formula; space group; system; measured; functional; remark; result
InAl₂N₃; #4; point defect Cd_In, on 1 of 4 sublattice sites; -; DFT-PBE; -; "calculated widest band gap in the vicinity of the Fermi level 1.294 eV; calculated energy separation between the highest filled and lowest empty states 0.000 eV"
Pd2GeSi; Pmn21; (100) surface, 5.2 Å film; -; DFT-PBE; -; surface energy γ 1.09 J/m^2
SnGe₂N₄; #11; -; -; DFT-PBE; doubtful; orientationally averaged effective hole mass (harmonic average) 5.781 m₀
K₃AuGe₄; #59; (100) surface, film thickness 9.9 Å; -; DFT-PBEsol; -; surface energy γ 0.37 J/m^2
ordered AlAs₀.₅Sb₀.₅; #156; (112̄0) surface, film thickness 6.3 Å; -; DFT (r2SCAN); -; ionization energy 5.35 eV
silver subfluoride (Ag2F); P-3m1; (11-20) surface, 4.4 Å film; -; DFT-PBE; -; electron work function 4.37 eV
TiNbRu₄Al₂; #166; -; -; DFT-PBE; -; "C33 357.3 GPa; C44 102.7 GPa"
delta-TiN; -; (001) surface, film thickness 14.6 Å; -; DFT (LDA); -; "mean distance to the closest neighbouring atom 2.049 Å; slab thickness d between the centres of the outermost atoms 12.62 Å; shortest interatomic distance 1.965 Å"
RuBr3; P63/mcm; -; a = 6.487, c = 5.859 Å (293 K, diffraction); PBE+D3(BJ); -; "unit-cell parameter a 6.416 Å; cell length c 5.833 Å"
Zr₃TaC₄; #166; -; -; DFT-PBE; -; near-Fermi-level density of states (DOS, window half-width ≈ 0.4 eV) 0.227 states/eV per atom
Li₄Mg; #12; (100) surface, film thickness 20.5 Å; -; DFT-PBE; doubtful: it includes the strain energy of another functional's geometry; surface energy γ 0.56 J/m^2
Sr₂TiO₄; #71; point defect Va_O⁰ (site 3 of 3), -0.75% biaxial strain in the (100) plane, 35-atom supercell; undoped Sr2TiO4 (I4/mmm): band gap = 3.25 eV (powder, photoelectrochemical photocurrent spectrum); PBEsol+U; -; "calculated widest band gap in the vicinity of the Fermi level 2.054 eV; calculated energy separation between the highest filled and lowest empty states 0.071 eV"